DFT results

According to PBEsol, Fe3Co3Pd2 (space group No. 99) (at 3 GPa) has an a-axis length of 2.762 Å, a unit-cell parameter c of 12.33 Å, a density of 9.838 g cm⁻³, a nearest-neighbor distance averaged over all atoms of 2.438 Å, a minimum first-shell coordination distance d_min of Fe of 2.357 Å and a longest Fe bond length in the first coordination shell of 2.837 Å. According to PBEsol, SnC (space group No. 186) (-0.8% uniaxial strain along [11-20]) has a directionally averaged hole effective mass (harmonic mean) of 0.226 m_e, a strain energy of 0.844 meV atom⁻¹ and a σ_uniaxial (tensile > 0) of -1.913 GPa. At the PBEsol+DMFT level, MnPt2Co3 (space group No. 12) shows a largest long-lived d-shell local moment in the paramagnetic state of 3.690 Bohr magnetons and a maximum equal-time d-shell moment of 3.831 Bohr magnetons. At the WC level, 3R-CuCNS (-2% biaxial strain in the (10-10) plane) shows a computed bandgap of 2.15 eV. Experimentally, unstrained CuCNS (beta, hexagonal (rhombohedral), R3m) has a band gap of 3.6 eV (powder, UV-visible absorption).